Simulation summary

crystal, symmetry, case, method, remark, result, measured
NiAg, P-6m2, "(11-20) surface, 9.6 Å film", PBE, doubtful, degree of spin polarisation around EF -61.52 %, -
Cd2HgSSe2, Imm2, -, PBEsol, -, cell volume per atom 27 Å³ per atom, -
hexagonal Sr-Mg compound Sr7Mg, "P-6m2, no. 187", -, LDA, -, largest normal-mode wavenumber at the simulation cell's Brillouin-zone center 124.4 cm^-1; ΔE_mix vs. P63/mmc Sr and P63/mmc Mg 16.54 meV/atom, -
orthorhombic rubidium potassium mercury oxide (RbKHgO2), "Cmcm, no. 63", -, PBEsol, -, E_form -1.1 eV atom⁻¹, -
ZrTiSi2, Pmn21, "(100) surface, 7.5 Å film", WC, -, theoretical VBM–CBM gap 0.0 eV, -
body-centered cubic Nb, -, "(001) slab, slab thickness = 9.8 Å", EAM (force field), -, specific surface energy 2.4 J/m², "Nb (Im-3m): mean surface energy 2.1 J/m² (high temperature, printed temperature unit doubtful)"
PbMgSeTe, R3m, "(11-20) surface, 6.4 Å film", PBE, -, mean nearest-neighbor separation 2.752 Å; film thickness (nucleus to nucleus) 4.508 Å; shortest interatomic distance 2.507 Å, -
monoclinic Ge1 N2 O1 Si1, "P21, no. 4", "B dopant on a Si site, on 1 of 6 sublattice sites", r2SCAN, doubtful: it includes the strain energy of another functional's geometry, substitution energy E_sub 3.4 eV, -
orthorhombic Ge2 S1 Se1, "Pmc21, no. 26", "2D form, thickness of 2 layers", rev-vdW-DF2, doubtful, electron affinity (EA) 3.6 eV, -
C15 ZrMo2, Fd-3m, "Ta substituting for Mo, 1 in 16", PBEsol, -, substitution energy E_sub 0.0 eV, -
CsCl-type PdCu, -, "(110) slab, slab thickness = 8.5 Å", WC, doubtful, N(E) within ~0.2 eV of EF 0.730 states/eV per atom, -
monoclinic Ge4 Si2 Ta3, "C2, no. 5", -, WC, doubtful: it includes the strain energy of another functional's geometry, energy relative to the composition-weighted average of TaSi2 and TaGe2 in their P6222 forms 18.67 meV/atom, -
cubic magnesium cadmium sulfide (Mg3CdS4), "Pm-3m, no. 221", -, LDA, doubtful: the gap is so narrow that the bands may be inverted, electron band mass 0.19 mₑ, -
chalcopyrite MgSiAs2, I-42d, "(110) surface, 6.3 Å film", HSEsol, -, theoretical VBM–CBM gap 0.9 eV, bulk MgSiAs2 (I-42d): band gap 1.83 eV
YPt5, P6/mmm, -, r2SCAN, -, N(E) within ~0.4 eV of EF 0.625 states/eV per atom, -
Ta, -, "(110) surface slab, thickness ≈ 14 Å, Mo substituted for the outermost Ta", r2SCAN, -, N(E) within ~0.2 eV of EF 1.135 states/eV per atom, -
orthorhombic Ge1 O8 Si2 Ti1, "Immm, no. 71", "neutral O vacancy (next to 2 Si and 1 Ti), 36-atom cell, μi = μi(pure element)", r2SCAN, -, energy of formation 6.2 eV, -
Si2GeC, Pm, -, GFN1-xTB (tight binding), -, cell volume per atom 17 Å³ per atom, -
γ-CuI, F-43m, "Te substituting for I, 1 in 16", GFN1-xTB (tight binding), -, theoretical largest gap near EF 2.607 eV; theoretical energy of the lowest unoccupied state relative to the highest occupied state 0.000 eV, "undoped CuI (sphalerite, F-43m): band gap 2.95 eV (298 K, direct)"
monoclinic Mg1 O3 Si1, "C2/m, no. 12", "(100) slab, slab thickness = 15.6 Å", HSE06@PBE, -, electron affinity (EA) 3.0 eV, -
Co, Fm-3m, "(001) surface, 3.5 Å film", r2SCAN, -, N(E) within ~0.2 eV of EF 0.666 states/eV per atom; degree of spin polarisation around EF -61.34 %; highest spin magnetic moment among all atomic sites 1.942 μ_B, -
willemite-II Si3N4, -, -, r2SCAN, -, theoretical largest gap near EF 4.716 eV; theoretical energy of the lowest unoccupied state relative to the highest occupied state 4.716 eV, Si3N4 (amorphous): band gap 5.0 eV (stoichiometric)
orthorhombic OsB2, "Pmmn, no. 59", -, PBEsol, -, lattice parameter a 2.866 Å; b lattice parameter 4.679 Å; unit-cell parameter c 4.070 Å; mass per unit volume 12.89 g/cc; mean nearest-neighbor separation 1.936 Å; shortest interatomic distance 1.818 Å, "a = 4.685, b = 2.873, c = 4.077 Å (orthorhombic, powder XRD, on the paper's own axes), density 12.828 g/cm³ (X-ray)"
cubic aluminum antimonide (AlSb), "F-43m, no. 216", "(110) slab, slab thickness = 8.8 Å", HSE06@PBE, -, theoretical smallest direct gap 1.831 eV, "bulk AlSb (zincblende, F-43m): smallest direct gap 2.3 eV (0 K, at zone centre)"